{"compound": "rammelsbergite (NiAs₂)", "observed": "volume = 16.29 Å³/atom (diffraction)", "method": "r2SCAN", "atomic volume [Å³ per atom]": 16.2}
{"compound": "SnHf2O6", "space_group": "C222", "method": "MACE-MPA-0 (machine-learned potential)", "atomic volume [Å³ per atom]": 24.7}
{"compound": "intermetallic MnFe₂Pt", "space_group": "No. 25", "system": "under uniaxial strain of -3% in the [010] direction", "method": "PBE", "atomic volume [Å³ per atom]": 13.4}
{"compound": "Ta5Al2C3", "space_group": "R-3m", "system": "-1% biaxial strain in the (0001) plane", "method": "MACE-MPA-0 (machine-learned potential)", "atomic volume [Å³ per atom]": 13.5}
{"compound": "Cs₃LuI₃Br₃", "space_group": "No. 160", "system": "at p = 1 GPa", "method": "PBE", "atomic volume [Å³ per atom]": 47.4}
{"compound": "L12 Pt₃Sn", "space_group": "No. 221", "system": "at p = 6 GPa", "observed": "Pt3Sn (Pm-3m) at ambient pressure: volume = 16.00 Å³/atom (diffraction)", "method": "PBE", "atomic volume [Å³ per atom]": 16.2}
{"compound": "Ta3Zr2C5", "space_group": "I4/mmm", "method": "r2SCAN", "atomic volume [Å³ per atom]": 11.9}
{"compound": "Zn₂TeSe", "space_group": "No. 115", "system": "-0.5% (100) biaxial strain", "method": "PET-MAD-S 1.6 (machine-learned potential)", "atomic volume [Å³ per atom]": 25.4}
{"compound": "HfSnTe4", "space_group": "P4/mmm", "system": "at 1 GPa", "method": "MACE-MPA-0 (machine-learned potential)", "atomic volume [Å³ per atom]": 30.5}
{"compound": "Hg₂SSe", "space_group": "No. 156", "method": "PBE", "atomic volume [Å³ per atom]": 28.9}
{"compound": "LaAlO₃ (lanthanum aluminum oxide)", "space_group": "No. 156", "observed": "LaAlO3 (Pm-3m): volume = 11.08 Å³/atom (diffraction)", "method": "SevenNet-l3i5+D3(BJ) (machine-learned potential)", "atomic volume [Å³ per atom]": 13.3}
{"compound": "hexagonal ZnTe", "space_group": "No. 186", "observed": "volume = 27.59 Å³/atom (diffraction)", "method": "PBEsol", "atomic volume [Å³ per atom]": 28.0}
{"compound": "VMoO₅ (vanadium molybdenum oxide)", "space_group": "No. 85", "system": "-2.4% (001) biaxial strain", "observed": "unstrained VMoO5 (P4/n): volume = 13.30 Å³/atom (diffraction)", "method": "LDA", "remark": "doubtful: it relaxed to a cell whose proportions differ from the given one's by over 8%", "atomic volume [Å³ per atom]": 11.8}
{"compound": "rock-salt PbSe", "space_group": "Fm-3m", "system": "+1.6% uniaxial strain along [110]", "observed": "unstrained PbSe (Fm-3m): volume = 28.71 Å³/atom (diffraction)", "method": "RPBE", "atomic volume [Å³ per atom]": 31.2}
{"compound": "SnGe₆Si", "space_group": "No. 156", "system": "under uniaxial strain of -1.5% in the [0001] direction", "method": "PBEsol", "atomic volume [Å³ per atom]": 23.6}
{"compound": "intermetallic Ni₃SnBi", "space_group": "No. 187", "method": "MACE-MPA-0 (machine-learned potential)", "atomic volume [Å³ per atom]": 16.8}
{"compound": "AlIn₂Ga₃As₆ (aluminum indium gallium arsenide)", "space_group": "No. 8", "method": "PBEsol", "atomic volume [Å³ per atom]": 24.4}
{"compound": "MoC (molybdenum carbide)", "space_group": "No. 194", "method": "LDA", "atomic volume [Å³ per atom]": 10.1}
{"compound": "cubic perovskite KCdF₃", "observed": "KCdF3 (Pnma): volume = 16.13 Å³/atom (diffraction)", "method": "RPBE", "atomic volume [Å³ per atom]": 18.6}
{"compound": "W₃MoS₄Se₄", "space_group": "No. 25", "method": "GFN1-xTB (tight binding)", "atomic volume [Å³ per atom]": 18.0}
{"compound": "Fe12Pt3Pd", "space_group": "I4/mmm", "method": "PBEsol", "atomic volume [Å³ per atom]": 12.4}
{"compound": "perovskite YCrO₃", "method": "SevenNet-l3i5 (machine-learned potential)", "remark": "not the ground state", "atomic volume [Å³ per atom]": 11.4}
{"compound": "Pb₅Se₃Te₂", "space_group": "No. 12", "method": "r2SCAN", "atomic volume [Å³ per atom]": 31.6}
{"compound": "MgBi₂O₅ (magnesium bismuth oxide)", "space_group": "No. 63", "system": "at p = 9 GPa", "method": "PET-MAD-S 1.6 (machine-learned potential)", "atomic volume [Å³ per atom]": 14.4}